Ga2PAs [P3m1], (11-20) surface, 7.8 Å film; DFT (LDA) (remark: doubtful: it includes the strain energy of another functional's geometry); surface energy γ 0.80 J/m^2
Al3PAs2 [I-4m2], neutral As_{Al} defect (next to 4 As), 54-atom supercell; DFT-PBEsol; average outward breathing displacement of the defect's nearest neighbours 0.120 Å; maximum host-atom displacement 0.121 Å
Nb5Sb4 [I4/m]; MACE-MPA-0 (machine-learned potential); average volume per atom 21.3 Å3/atom; vs lab value: volume = 21.02 Å³/atom (diffraction)
IrCuAl4 [I422], Ag_{Cu} defect, substitution level 1/4; DFT-PBEsol; electronic density of states near the Fermi level (within about 0.4 eV) 0.428 states/eV per atom
Ca2AuN [P21/m], C substituting for N, 1 in 8; DFT-PBEsol (remark: doubtful); ΔE_sub 3.82 eV
nickel oxide, (001) thin film, about 8 Å thick, with zinc in place of the outermost nickel; DFT-PBEsol; magnetic moment 0.46 Bohr magnetons per atom
SrCaTi2O6 [Fm-3m]; DFT-PBEsol; E_form -3.25 eV atom⁻¹
Na3HF2 [C2/m], (001) surface plane, 12.7 Å thick layer; HSE06@PBE; E_vac − E_VBM 5.47 eV
Pt2Ge3 [Pnma], (100) surface plane, 8.2 Å thick layer; DFT-r2SCAN; work function 4.96 eV
CdZnS2 [P3m1], Sb_{Zn} defect (site 1 of 2), substitution level 1/8; DFT-PBEsol; a 3.996 Å; unit-cell parameter c 13.15 Å; mean dopant–neighbour distance over the 4 closest atoms 2.691 Å; volumetric strain based on volume per atom 3.482 %
SnS [Pnma], (010) surface, 6.0 Å film; DFT-PBE; E_vac − E_VBM 5.02 eV; vs lab value: SnS (Pnma): ionisation energy = 4.71 eV (single crystal, 300 K, XPS)
Ta2W2CN3 [Imm2]; PET-OMat-S (machine-learned potential); Hill shear modulus 209.3 GPa; polycrystalline Young's modulus (Hill) 522.6 GPa; Voigt-Reuss-Hill Poisson ratio ν_VRH 0.248; aggregate compressional wave velocity V_P 6.425 km/s; polycrystalline shear wave velocity 3.717 km/s; elastic Debye temperature θ_D 556.8 K
TiMo3CN3 [P3m1]; MACE-MPA-0 (machine-learned potential); E_form -0.51 eV atom⁻¹
TiCoSi [P31m], Bi_{Si} defect (next to 3 Co and 6 Ti), substitution level 1/9; DFT-PBE; a 6.130 Å; unit-cell parameter c 3.728 Å; mean dopant–neighbour distance over the 9 closest atoms 2.707 Å; volumetric strain based on volume per atom 3.953 %
Co2Cu3 [Immm], (001) surface plane, 6.3 Å thick layer; DFT-PBEsol; work function 4.47 eV
In4As3Sb [Cm], neutral Sb-on-As antisite (site 2 of 4), 32-atom cell, from the pure elements; PET-OMat-S (machine-learned potential); E_form 0.33 eV